Simulation summary

Compound; Space group; Case; measured; Theory; Remark; Result
Pt2Al3; P-3m1; -; -; DFT-PBEsol; -; ρ × λ parallel to the c axis 27.90 10⁻¹⁶ Ω m²
BaSrZr2O6; P4/mmm; uniaxial [001] strain of +2.4%; -; DFT-r2SCAN; doubtful; hole conductivity effective mass (directional harmonic mean) 1.323 m0
InGaSe2; R3m; -; -; PBE+D3; without LO-TO splitting; highest optical phonon frequency at Γ 262 cm⁻¹
Cs2PdC2; P-3m1; -; -; DFT-PBEsol; -; "Voigt–Reuss–Hill shear modulus 13.09 GPa; Hill Young's modulus EH 34.67 GPa; C11 33.45 GPa; C12 17.97 GPa; C13 10.17 GPa"
Sn2HfRuO6; P4/mmm; pressure: 8 GPa; -; DFT-PBEsol; -; "cell parameter a 3.946 Å; unit cell dimension c 7.922 Å; density 8.252 g/cc; average nearest-neighbour interatomic distance 2.118 Å; shortest Ru–neighbor distance in the first coordination shell 1.933 Å; first-shell Ru bond distance (max.) 1.973 Å"
Sc2InAlN4; P2/m; -0.5% equibiaxial strain in (001); -; MACE-MPA-0+D3(BJ) (machine-learned potential); -; "E(ε) − E(0) 0.866 meV atom⁻¹; average in-plane normal stress (+ tensile, − compressive) -2.608 GPa"
tetragonal BiOI; -; +1.6% equibiaxial strain in (001); -; PBE+D3(BJ); -; "E(ε) − E(0) 4.537 meV atom⁻¹; average in-plane normal stress (+ tensile, − compressive) 1.899 GPa"
Ga2PAs; P3m1; +4.5% shear deformation between [11-20] and [1-100]; -; GFN1-xTB (tight binding); -; lowest optical phonon frequency at Γ (imaginary shown as negative) 58.23 cm⁻¹
TiWO5; Pmc21; +0.75% shear deformation between [001] and [010]; -; DFT-PBEsol; -; "E(ε) − E(0) 0.062 meV atom⁻¹; shear stress τ 0.162 GPa"
Cd3SeTe2; P-3m1; pressure: 4.5 GPa; -; DFT-PBEsol; -; relative volume change -6.078 %
rock-salt CsCl; -; +2% biaxial strain in (001), no Poisson relaxation; "unstrained CsCl (Pm-3m): electronic permittivity 2.6 (square of refractive index); unstrained CsCl (rock-salt, Fm-3m): refractive index 1.543 (at 486 nm, high-temperature phase)"; DFT-PBEsol; -; "lowest optical phonon frequency at Γ (imaginary shown as negative) 82.25 cm⁻¹; mean electronic dielectric constant ε∞ 2.444; long-wavelength refractive index n∞ averaged over polarisation directions 1.563; ne − no 0.009"
M'-type YTaO4; -; -; volume 12.21 Å³/atom (diffraction); PET-MAD-S 1.6 (machine-learned potential); -; average volume per atom 12 A^3/atom
AuCu3-type ScIn3; Pm-3m; -; volume 22.18 Å³/atom (diffraction); optB86b-vdW; -; average volume per atom 23 A^3/atom
InGa4AlSb6; Cm; +3% equibiaxial strain in (001); -; DFT-r2SCAN; -; "first-shell Sb bond distance (max.) 2.863 Å; lattice strain perpendicular to the (001) planes -2.148 %"
Al2AsSb; R3m; +6.75% shear deformation between [1-100] and [0001]; -; DFT-PBE; -; "average nearest-neighbour interatomic distance 2.537 Å; shortest Sb–neighbor distance in the first coordination shell 2.627 Å; first-shell Sb bond distance (max.) 2.691 Å"
SnBi2Se4; I-4m2; -; -; DFT-PBEsol; -; "density 7.101 g/cc; average nearest-neighbour interatomic distance 2.913 Å; cell parameter a 5.862 Å; unit cell dimension c 11.60 Å; ⟨dNN⟩ (Bi site, 6-fold coordination) 2.925 Å"